Calculations on ordered ZrTe0.75S0.25 in Pm with MACE-MPA-0 (machine-learned potential) yield a cell volume per atom of 23.1 Å3/atom. Calculations on Mg3CdS4 in P-43m with DFT (PBEsol) yield a cell volume per atom of 23.1 Å3/atom. In experiments on AlPO4 (P3121), the volume is 12.89 Å³/atom (diffraction). With DFT (PBEsol), we obtain for AlPO4 in I-4 a cell volume per atom of 15.8 Å3/atom. Experiment gives CuInS2 (I-42d) a volume of 21.04 Å³/atom (diffraction). With PET-OMat-S+D3(BJ) (machine-learned potential), we obtain for CuAu-ordered CuInS2 in P-4m2 a cell volume per atom of 20.9 Å3/atom. With SCAN, we obtain for MgTiZr2C in P4/mmm a cell volume per atom of 17.9 Å3/atom. With OFR2, we obtain for CaPdAu4 in F-43m a cell volume per atom of 18.9 Å3/atom. Calculations on Cs2TiBr5I in I4mm (+1% biaxial strain in the (110) plane) with optPBE-vdW yield a cell volume per atom of 37.2 Å3/atom. With HISS, we obtain for VPd7 in I4/mmm (-1% uniaxial strain along [110]) a cell volume per atom of 14.5 Å3/atom. With hybrid DFT (HSE06), we obtain for GaAl2NAs2 in Cm a cell volume per atom of 18.7 Å3/atom. Calculations on Hf8Rh2AgAu in I4/mmm with hybrid DFT (HSE06) yield a cell volume per atom of 19.7 Å3/atom. Calculations on TiAgCl6 in P-1 with SevenNet-l3i5 (machine-learned potential) yield a cell volume per atom of 27.9 Å3/atom. Calculations on PdGaO2 in R-3m with r2SCAN+rVV10 yield a cell volume per atom of 11.2 Å3/atom.